- hexagonal gallium nitride: DFT (PBE) volume per atom 11.8 Å³/atom [lab value: volume 11.52 Å³/atom (diffraction)]
- rock-salt ScP [Fm-3m], (001) surface, 10.5 Å film: PW91 workfunction 4.40 eV
- Ta2NbTe6 [C2/m], (010) surface, 5.4 Å film: DFT (PBEsol) surface formation energy 0.68 J/m²
- osbornite (titanium nitride), (001) slab, 6.4 Å film: rev-vdW-DF2 workfunction 3.26 eV [lab value: TiN (Fm-3m): work function 3.74 eV]
- β-PbO [Pbcm], sheet, 2 layers: DFT-LDA ionization potential 5.03 eV
- (100)-oriented TaW surface [#65], 8.1 Å film: r2SCAN meta-GGA workfunction 3.96 eV
- Mo4SeS3Te4, sheet: HSE06@PBE (remark: doubtful) ionization potential 5.98 eV
- (0001)-oriented dhcp silver surface, 7.1 Å film: DFT (PBE) workfunction 4.37 eV [lab value: Ag (Fm-3m): work function 4.6 eV (approximate)]
- ordered Si0.5Sn0.5 [#156]: r2SCAN meta-GGA (remark: doubtful: it includes the strain energy of another functional's geometry) heat of formation 0.13 eV/atom
- 3R-TaS2 [R3m], sheet, 1 layer: PBE+rVV10L cleavage energy 0.30 J/m²
- BiSbSeTe2 [#160], 2D form, 1 layer: optB88-vdW (remark: doubtful) CBM depth below vacuum 3.50 eV
- In3GaAs2Sb2 [Fmm2]: DFT (PBE) isotropic aggregate V_P 3.757 km/s, transverse sound velocity v_t of the polycrystalline aggregate 2.107 km/s, θ_D from the mean sound velocity 221.5 K
- Ru2Al3 [#139], Ge at the Al position (next to 9 Al and 5 Ru), 1 in 15: PET-OMat-S (machine-learned potential) ΔE_sub 0.31 eV
- (100)-oriented ordered Si1.5Ge0.5C surface [#5], 10.2 Å film: PW91 (remark: doubtful: it includes the strain energy of another functional's geometry) surface formation energy 0.83 J/m²
- Li2ZrN2 [P-3m1], (10-11) surface, 10.0 Å film: DFT (PBEsol) calculated direct band gap 1.448 eV
- Ga3AlN4 [P3m1], C substituting for N (site 3 of 4), 1 in 16: DFT (PBEsol) calculated largest energy gap near the Fermi level 2.006 eV, calculated ε(lowest unoccupied) − ε(highest occupied) 0.000 eV [lab value: Al0.25Ga0.75N (alloy): optical gap 4.2 eV (film, nanostructure, 10 K, approximate absorption edge, waveguide layer in GaN quantum dot heterostructure, photoluminescence excitation)]
- (0001)-oriented Mn3Sn surface [#194], 6.4 Å film: RPBE N(E) within ~0.2 eV of E_F 1.171 states/eV per atom, spin polarisation in the vicinity of the Fermi level -8.48 %, highest spin magnetic moment among all atomic sites 2.691 μ_B
- Pt3Se2Te4 [#8]: DFT (PBE) N(E) within ~0.4 eV of E_F 0.346 states/eV per atom
- NbVO5 [P1], neutral O vacancy (next to 1 Nb and 2 V), 28-atom cell: revPBE total spin moment per cell 2 μ_B, highest spin magnetic moment among all atomic sites 0.800 μ_B
- (001)-oriented ordered W0.5Mo0.5 surface [#11], 20.5 Å film: r2SCAN meta-GGA (remark: doubtful: it includes the strain energy of another functional's geometry) surface formation energy 3.67 J/m²
- (11-20)-oriented ordered Na1.5Li1.5Bi surface [#187], 13.0 Å film: PET-OMAD-S+D3(BJ) (machine-learned potential) surface formation energy 0.59 J/m²
- ordered Zn0.25Cd0.25Hg0.5I2 [#121]: PBE+D3(BJ) harmonic mean of the directional hole effective masses 0.558 mₑ, mixing enthalpy with respect to P-4m2 CdHgI4 and P-4m2 ZnHgI4 -1.525 meV/atom
- ordered Zr0.5Ti0.5Si [#31]: DFT (PBE) heat of formation -0.84 eV/atom
- CaF2 [Pnma]: DFT (PBEsol) volume per atom 12.2 Å³/atom [lab value: CaF2 (Fm-3m): volume 13.59 Å³/atom (diffraction)]
- stannite Cu2ZnGeTe4, neutral Cu-on-Ge antisite, under -0.5% of biaxial strain in the (001) plane (on the ordered crystal's own axes), 32-atom cell, from the pure elements: PET-OMAD-S (machine-learned potential) formation energy 0.62 eV
- thorium tetrachloride (ThCl4) [#141], neutral vacancy on the Th sublattice, 30-atom cell, Cl-rich: SCAN (remark: doubtful: it includes the strain energy of another functional's geometry) formation energy 1.02 eV
- ordered Si0.875Ge0.125 [#215]: GFN1-xTB (tight binding) volume per atom 22.3 Å³/atom
- InGaAl2P4 [R3m]: PET-OMAD-S (machine-learned potential) volume per atom 21.5 Å³/atom
- (100)-oriented Hf2Al3 surface [#43], 4.7 Å film: DFT (PBEsol) surface formation energy 1.88 J/m²
- Sn2Si2CGe3 [#25]: r2SCAN meta-GGA N(E) within ~0.4 eV of E_F 0.088 states/eV per atom
- SnGe2SeTe2 [#156], Sb at the Ge position (next to 6 Te), 1 in 8: DFT-LDA calculated ε(lowest unoccupied) − ε(highest occupied) 0.000 eV
- ordered Sb2Se1.5S1.5, 2D form: DFT-LDA (remark: doubtful) ionization potential 5.41 eV